Hf3Ag (Pm-3m) was studied in r2SCAN meta-GGA, where its volume equals 21 Å³/atom.
MgZr4N6 (C2/c) was studied in r2SCAN meta-GGA, where its volume equals 13 Å³/atom.
Nd7Mn9O28 (Pm) was studied in r2SCAN+U, at 300 K with vibrations, where its vibrationally corrected r²SCAN+U equilibrium volume at 300 K equals 11.79 Å³/atom.
CuSF(1-10) surface (P-1) was studied in r2SCAN meta-GGA, where its workfunction equals 5.4 eV.
VO2F (Cc) was studied in HSE06, on the structure from r2SCAN, of the electrons alone, at long wavelengths, where its Δn (HSE06) equals 0.466 and its refractive index from the HSE06 hybrid functional equals 1.944.
KMg2BiSe(11-1) surface (P2/m) was studied in r2SCAN+rVV10, where its surface formation energy equals 0.4 J/m2.
Within r2SCAN meta-GGA, Li2BaNd2Sc2Te6 (R-3m) (remark: 4f moments left out) is found to have a magnetization M of 0.0 Bohr magnetons per atom.
Within HSE06, with r2SCAN's spin-orbit correction, Ga5P3Se3 (Pc) is found to have a calculated absorber energy bandgap (Eg) in the photodiode of 2.02 eV.
SrPt3O4 (Pm-3n) was studied in r2SCAN meta-GGA, where its G equals 70 GPa and its elastic modulus (E) equals 189 GPa.
Within r2SCAN meta-GGA, BPON2 (Cc) is found to have a K0 of 183 GPa.
Within r2SCAN, quasi-harmonic to first order, cubic RuTe2 is found to have a mean linear thermal expansion coefficient at 300 K from r2SCAN of 7.8 ppm/°C, a mean linear CTE (300–1000 K, r2SCAN) of 8.1 ppm/°C, a thermodynamic Gruneisen parameter γth at T = 300 K from the r2SCAN meta-GGA of 1.58 and a thermal pressure coefficient αK_T at 300 K calculated with r²SCAN of 2.77 MPa/K.
rock-salt HfN (Fm-3m) (spin-orbit: if heavy) was studied in Ziman's formula (on r2SCAN's electron-phonon coupling, with PBEsol's spin-orbit correction), where its phonon-limited TCR at 300 K (r2SCAN, including any SOC correction) equals 0.399 % per K.
CeTiN2 (Pmmn) was studied in r2SCAN meta-GGA, where its volume equals 13 Å³/atom.
Zn3InAlO6 (R3m) was studied in r2SCAN meta-GGA, where its K0 equals 171 GPa.
Within PBEsol, with the gap widened to HSE06's, chalcopyrite CuBS2 (carriers: electrons) is found to have an electronic part of the relative permittivity after widening the bandgap to that of HSE06 of 7.3 and a static relative permittivity εr with the bandgap opened to match HSE06 of 8.5.
Within r2SCAN+rVV10, In2Te (P-3m1) is found to have a ΔEf of -0.2 eV atom⁻¹. As measured, In2Te (phase not stated) has a formation enthalpy of -19.1 kcal/mol (298 K).
CuAu-ordered Ga0.5Al0.5N (temperature: 300) was studied in r2SCAN meta-GGA, where its κL along c at 300 K (r2SCAN-BTE) equals 118.53 W/(m K) and its κL(isotopically pure)/κL(natural) − 1 (r2SCAN, 300 K) equals 6.6 %.
Within Boltzmann equation in r2SCAN, TiAuGa (R3m) (temperature: 300) is found to have a κl,avg at T = 300 K (r²SCAN) of 9.55 W/(m K), a lowest principal lattice thermal conductivity at 300 K from the phonon Boltzmann equation with r2SCAN force constants of 8.62 W/(m K), a r2SCAN Boltzmann-transport lattice thermal conductivity anisotropy (highest/lowest direction) at 300 K of 1.33 and a mean relative phonon linewidth at 300 K (BTE, r2SCAN) of 0.62 %.
Tl2BaTe2 (R-3m) was studied in HSE06 hybrid DFT, where its valence-band Nv*K* at the HSE06 level equals 1.0, its HSE06 hole effective mass along the lightest direction equals 0.25 m₀, its maximum effective mass of holes over all directions with the HSE06 hybrid functional equals 0.61 m₀, its smallest HSE06-calculated vertical energy distance from the hole band to the next band near the VB edge equals 0.77 eV, its assured hole complexity factor calculated with the HSE06 hybrid functional equals 1.0 and its assured DOS mass md* for holes from HSE06 equals 0.31 m₀.
B1 ZrN was studied in r2SCAN meta-GGA, where its ΔEf equals -1.9 eV atom⁻¹. In the lab, it shows a formation enthalpy of -368.4 kJ/mol (B1).
Within G₀W₀@r2SCAN (with r2SCAN's spin-orbit coupling added), Li2Ca4SbAsO2 (P4/mmm) is found to have a smallest direct bandgap in single-shot GW (G₀W₀) with spin–orbit effects of 1.73 eV and a calculated minimum direct gap minus fundamental gap from G0W0 with spin-orbit coupling of 0.00 eV.
Within r2SCAN+rVV10, Hg2SiSe4 (I-4) is found to have a K0 of 40 GPa.
Within derived from first-order quasi-harmonic phonons in HSE06 (with r2SCAN's k-mesh correction), rutile HfO2 (P42/mnm) is found to have an abs(mean αL(300–1000 K) − 5 × 10⁻⁶/K) by HSE06 of 1.1 ppm/°C.
Sc3AlB8 (P6/mmm) was studied in r2SCAN meta-GGA, where its volume equals 10 Å³/atom.
Within an optimally tuned hybrid (PBE-based), MgP4 (P41212) is found to have a calculated Eg^dir − Eg (optimally tuned hybrid) of 0.01 eV, a SR exact-exchange weight from optimal tuning of 20.9 % and a spatial spread of the Wannier orbital on which the hybrid functional is tuned of 2.05 Å².
CuInSiTe4 (I-4) (temperature: 900, bands: hse06, carriers: electrons, doping: 19) was studied in AMSET without the carriers' screening of phonons (r2SCAN's bands fitted to HSE06's, with spin-orbit coupling), where its Fröhlich scattering fraction for electrons in the impurity-free crystal at 900 K equals 88 %, its 1/τ_POP (electrons, pure crystal, 900 K) equals 96.3 per ps, its AMSET n-type conductivity at 900 K for n = 10¹⁹ cm⁻³ equals 33 S/cm and its n-type Seebeck coefficient S (10¹⁹ cm⁻³, 900 K, AMSET) equals -447 μV/K.
CaZnBi2 (I4/mmm) was studied in r2SCAN+rVV10, where its K0 equals 42 GPa.
CrNbO4 (P-421m) was studied in PBEsol+U, where its static dielectric constant ε0 equals 46. In the lab, CrNbO4 (P42/mnm) shows a static permittivity of 22 (ceramic, at 4 GHz).
Within r2SCAN meta-GGA, LaCuO2 (P63/mmc) (temperature: 300) is found to have a maximum directional lattice thermal conductivity at 300 K from the Boltzmann transport equation with r2SCAN of 15.44 W/(m K), a mean κ_lat at 300 K with no phonon–isotope scattering (r2SCAN phonon BTE) of 13.68 W/(m K), a 4ph scattering rate Γ_4ph normalised by the total rate for heat-carrying modes at 300 K (BTE with r2SCAN force constants) of 14.6 %, a Λ50 at 300 K (phonon BTE, r2SCAN) of 121.6 nm, an aa component of the lattice thermal conductivity tensor at 300 K (BTE with r2SCAN force constants) of 12.73 W/(m K) and a lattice contribution to the thermal conductivity along b at 300 K (Boltzmann transport, r2SCAN meta-GGA) of 12.73 W/(m K).
Ca2Sc4O7 (P-1) was studied in r2SCAN meta-GGA, where its volume equals 12 Å³/atom.
LuBO3 (P-62c) was studied in r2SCAN meta-GGA, where its volume equals 12 Å³/atom. In experiments on LuBO3 (R-3c), the volume is 11.31 Å³/atom (diffraction).
ordered BeSe0.5S0.5 (P-4m2) (temperature: 300) was studied in Boltzmann equation in the hybrid HSE06, where its average κL at 300 K (HSE06, BTE) equals 84.09 W/(m K), its lattice contribution to the thermal conductivity at 300 K, minimized over direction (Boltzmann equation, HSE06 hybrid functional) equals 67.32 W/(m K), its ratio of maximum to minimum directional lattice thermal conductivity at 300 K from the Boltzmann transport equation with HSE06 equals 1.37, its mean relative phonon linewidth at 300 K (BTE, HSE06) equals 0.24 % and its HSE06 BTE fraction of phonon thermal conductivity arising from intermode tunneling at 300 K equals 0.07 %.